compound; space group; system; functional; remark; result; measured
strontium zinc antimonide SrZn2Sb2; C2/m, monoclinic; -; r2SCAN+rVV10; -; calculated band gap 0.00 eV; SrZn2Sb2 (P-3m1): band gap 0.27 eV (polycrystal, thermal gap from the Seebeck maximum)
(B3P4H16)(BF4); Cm, monoclinic; -; G0W0 with the Bethe-Salpeter equation (from r2SCAN); -; "calculated optical gap by G0W0 and the Bethe-Salpeter equation 7.00 eV; energy of the lowest direct exciton by G0W0 and the Bethe-Salpeter equation 7.03 eV; calculated binding energy of the exciton that the optical gap counts 1.59 eV"; -
zinc nickel oxide ZnNi3O4; Pm-3m, cubic; temperature: 300, grain: 20; Boltzmann equation in r2SCAN+U; without scattering by spins; "mean lattice thermal conductivity at 300 K by the Boltzmann equation in r2SCAN+U 28.42 W/(m K); lattice thermal conductivity in its worst direction at 300 K by the Boltzmann equation in r2SCAN+U 28.42 W/(m K); ratio of the best direction's lattice thermal conductivity to the worst's at 300 K by the Boltzmann equation in r2SCAN+U 1.00; mean lattice thermal conductivity in r2SCAN+U at 300 K in grains of 20 nm 6.8 W/(m K)"; -
Cs2CdGeSe4; C2/c, monoclinic; -; HSE06; -; calculated least direct gap 2.05 eV; -